Simulation summary

## MgHg3S2Te2 [Pm], (001) biaxial strain, ε = +0.8%
DFT-r2SCAN results
maximum first-shell Mg–neighbour separation r_max: 2.426 Å
strain perpendicular to the (001) plane: -0.931 %

## RbNaZn2P2 [P4mm]
DFT-HSE06 results
remark: without LO-TO splitting
ω_max(Γ): 299 cm-1

## CsRb2Na3Sb2 [R-3m]
DFT-r2SCAN results
remark: doubtful
mh* (harmonic average over directions): 1.154 m0

## Rb5AuO2Te [P4/mmm], keeping the Rb5AgO2Te lattice
SevenNet-l3i5 (machine-learned potential) results
lowest q = 0 optical phonon frequency ν_opt (minus sign if imaginary): 34.93 cm-1

## TiWAl [Cmcm]
DFT-HSE06 results
lowest q = 0 optical phonon frequency ν_opt (minus sign if imaginary): 101.2 cm-1

## Ti2ZnPb [P4/mmm]
PET-MAD-S 1.6 (machine-learned potential) results
remark: without LO-TO splitting
ω_max(Γ): 263 cm-1

## In2AlP2N [Cm]
DFT-r2SCAN results
⟨d⟩ from the N site to its 4 NNs: 2.143 Å

## Hf3TiCN3 [Pm-3m]
SOGGA results
lowest q = 0 optical phonon frequency ν_opt (minus sign if imaginary): 153.1 cm-1

## Hf2In2N [R-3m], under 8 GPa
DFT-r2SCAN results
electronic density of states near the Fermi level (within about 0.2 eV): 0.347 states/eV per atom

## In3Sn [Pm-3m]
DFT-PBEsol results
average Fermi velocity: 9.820 10⁵ m/s

## Sr3OS2 [P-3m1]
WC results
mh* (harmonic average over directions): 0.584 m0

## TaNi [P4/nmm]
DFT-r2SCAN results
electronic density of states near the Fermi level (within about 0.2 eV): 0.512 states/eV per atom
average Fermi velocity: 4.719 10⁵ m/s

## InGa6As5Sb2 [Imm2]
DFT-r2SCAN results
average volume per atom: 25 Å^3/atom

## LiAlI4 [I-4]
DFT-r2SCAN results
average lattice thermal conductivity at room temperature: 0.284 W m⁻¹ K⁻¹
lattice thermal conductivity κ⊥ (normal to c) at room temperature: 0.253 W m⁻¹ K⁻¹
c-axis lattice thermal conductivity at room temperature: 0.345 W m⁻¹ K⁻¹
lattice thermal conductivity (κxx + κyy + κzz)/3 at room temperature with one isotope per element: 0.284 W m⁻¹ K⁻¹

## Zn3TeN4 [I-42m]
DFT-HSE06 results
ΔEf: 0.2 eV atom⁻¹

## Ba3Lu4O9 [R3], (10-10) biaxial strain, ε = -1.2%
MACE-MPA-0 (machine-learned potential) results
E(ε) − E(0): 3.142 meV per atom
mean in-plane stress (negative in compression): -2.584 GPa

## KMgBO3 [C2/c]
DFT-r2SCAN results
lowest q = 0 optical phonon frequency ν_opt (minus sign if imaginary): 99.66 cm-1
mean high-frequency relative permittivity: 2.661
static refractive index n(0) averaged over directions: 1.631

## RbIrS2 [R-3m]
SOGGA results
lowest q = 0 optical phonon frequency ν_opt (minus sign if imaginary): 80.63 cm-1
mean high-frequency relative permittivity: 9.332
static refractive index n(0) averaged over directions: 3.055

## GaAsO4 [C2221]
DFT-HSE06 results
computed minimum direct band gap: 5.498 eV

## CaPdZnGe [R3m]
SCAN+rVV10 results
remark: doubtful: it includes the strain energy of another functional's geometry
ΔEf: -0.6 eV atom⁻¹

## Na2MgZnSTe2 [Cm]
DFT-HSE06 results
computed bandgap energy: 2.8 eV

## MgLaSn2 [P4/mmm]
DFT-HSE06 results
remark: doubtful
average Fermi velocity: 6.117 10⁵ m/s

## Nb2PtCu [I4/mmm]
N12 results
electronic density of states near the Fermi level (within about 0.2 eV): 0.706 states/eV per atom
average Fermi velocity: 5.422 10⁵ m/s

## MgZnO2 [R3m], (0001) biaxial strain, ε = +2%
GW (G₀W₀@PBE) results
computed bandgap energy: 3.3 eV
experimental value: Mg0.5Zn0.5O (alloy): band gap 4.5 eV (film, metastable solid solution)

## La2ZnPdO6 [R-3]
DFT-HSE06 results
computed minimum direct band gap: 3.173 eV

## Ir6Zn3ZrAl2 [Immm]
DFT-PBEsol results
average volume per atom: 14 Å^3/atom

## Mg5Si [P-62m]
revTPSS results
remark: doubtful
electronic density of states near the Fermi level (within about 0.2 eV): 0.395 states/eV per atom

## beta-BaHfP2O8, (0001) biaxial strain, ε = +0.75%
DFT-r2SCAN results
ε(0): 14

## MgHgS2 [R3m]
DFT-HSE06 results
computed bandgap energy: 1.7 eV

## BaCa2O3 [Immm]
MACE-MPA-0 (machine-learned potential) results
lowest q = 0 optical phonon frequency ν_opt (minus sign if imaginary): -87.89 cm-1

## β-NaFeO2-type MgSiN2
DFT-r2SCAN results
cell parameter a: 5.272 Å
b: 6.453 Å
c-axis lattice parameter: 4.985 Å
mass density: 3.149 g/cm^3
average distance from each atom to its closest neighbor: 1.822 Å
minimum first-shell distance around Si: 1.732 Å
experimental value: a = 5.272, b = 6.473, c = 4.986 Å (300 K, time-of-flight neutron powder diffraction, on the paper's own axes), density 3.12 g/cm³ (X-ray density, X-ray powder diffraction)

## PtCu2Al [P4/mmm]
DFT-PBEsol results
remark: without LO-TO splitting
ω_max(Γ): 283 cm-1